First-principles data

HSE12 run on GaAg2Sc [P4/mmm], lattice parameters set to ScPd2Ga values finished: computed band gap Eg = 0.0 eV
DFT-r2SCAN run on PbTe2 [I4/mcm], +2.25% [110]/[001] shear strain finished: DOS within ~0.2 eV of EF = 0.057 states/eV per atom, E_strain = 1.039 meV atom⁻¹, shear stress component = 0.445 GPa
DFT (LDA) run on PdSe2 [P21/c], (001) biaxial strain, ε = -2% finished: volume = 19 Å³/atom; vs measured: unstrained PdSe2 (Pbca): volume = 21.20 Å³/atom (diffraction)
DFT (LDA) run on Co3Ir5 [P4/mmm] finished: net spin moment = 0.4 μ_B/atom